DFT results

| Crystal | Space group | System | Functional | Remark | Result | experiment |
|---|---|---|---|---|---|---|
| Na2SrGeSb2(PO4)6 | R3, #146 | - | DFT (r2SCAN) | - | magnetic moment 0.00 μB/atom | - |
| Ba4Al6O13 | R32 | - | hybrid DFT (HSE06) | - | calculated least direct gap 5.20 eV | - |
| Ni43Au14BeSi | P3 | - | DFT (r2SCAN) | the magnetic order is undecided | magnetic moment 0.49 μB/atom | - |
| Ba3HfO5 | P4/ncc, #130 | - | DFT (r2SCAN) | - | formation energy -3.15 eV/atom | - |
| Ba2GaVN4 | Cmc21, #36 | - | DFT (r2SCAN) | - | density 5.61 g/cm³; energy above competing phases 48 meV/atom; cohesive energy 4.93 eV/atom | - |
| Al2Si2O7 | C2/m, #12 | - | DFT (r2SCAN) | - | density 3.43 g/cm³; energy above competing phases 81 meV/atom; cohesive energy 6.38 eV/atom | Al2Si2O7 (metakaolinite): density = 2.6 g/cm³ (298 K) |
| PdPt3As5P3 | R3, #146 | - | the study of doping limits (r²SCAN, against HSE06's band edges) | - | p-type doping limit above the valence-band top -0.76 eV | - |
| Ta5Ag | C2/m | - | DFT (r2SCAN) | - | calculated band gap 0.00 eV | - |
| IrPt3Ge4 | P21/m, #11 | (001) surface | DFT (r2SCAN) | - | work function 4.75 eV | - |
| AgPaO3 | Pnma, #62 | - | DFT (r2SCAN) | - | calculated least direct gap 2.77 eV | - |
| InSn4Sb | R-3m, #166 | - | DFT (r2SCAN) | - | volume 34.7 Å³/atom | - |
| ilmenite-type CaSnO3 | - | - | HSEsol | - | volume 13.0 Å³/atom | volume = 13.29 Å³/atom (diffraction) |
| Mg7Zn2As2Te6 | P-3m1, #164 | - | hybrid DFT (HSE06) | - | calculated least direct gap 1.61 eV | - |
| Sc2CoNi2Si | C2/m | - | DFT (r2SCAN) | - | density 6.03 g/cm³; energy above competing phases 35 meV/atom; cohesive energy 5.08 eV/atom; states at Fermi level 0.62 per eV per atom | - |
| Sc3Ti3N5 | P21/c | - | DFT (r2SCAN) | - | density 4.63 g/cm³; energy above competing phases 31 meV/atom; cohesive energy 6.47 eV/atom; states at Fermi level 0.31 per eV per atom | - |
| Ir3Sb2Te6 | R-3, #148 | - | DFT (r2SCAN) | - | bulk modulus 76 GPa | - |
| TiRh3Al2 | P-3m1, #164 | - | DFT (r2SCAN) | - | spin polarisation of the current, negative for the minority spin 0.00 %; lowest plasma frequency of any direction 3.41 eV; highest plasma frequency of any direction 3.48 eV; resistivity times mean free path 14.2 10⁻¹⁶ Ω m²; resistivity times mean free path, along the best axis 13.9 10⁻¹⁶ Ω m²; resistivity times mean free path, along the worst axis 14.7 10⁻¹⁶ Ω m² | - |
| ordered Cd0.2Zn0.8Se | I-4, #82 | - | DFT (r2SCAN) | - | shear modulus 26 GPa; Young's modulus 69 GPa | - |
| Sr16AgAu28 | P2/m, #10 | - | r²SCAN+rVV10 | - | formation energy -0.71 eV/atom | - |
| Hf4Ti10N15 | P4/n, #85 | - | DFT (r2SCAN) | - | shear modulus 173 GPa; Young's modulus 423 GPa | - |
| CuMoO4-III | P-1, #2 | (001) surface | r²SCAN+U+rVV10 | - | surface energy 0.65 J/m2 | - |
| LiCo2O4 | Imma, #74 | - | r²SCAN+U | - | formation energy -1.40 eV/atom | - |
| RhF3 | R-3c | (11-23) surface | DFT (r2SCAN) | - | surface energy 1.41 J/m2 | - |
| B3As2P | Cmc21, #36 | - | hybrid DFT (HSE06) | - | calculated least direct gap 1.90 eV; calculated band gap with spin-orbit coupling 1.74 eV | - |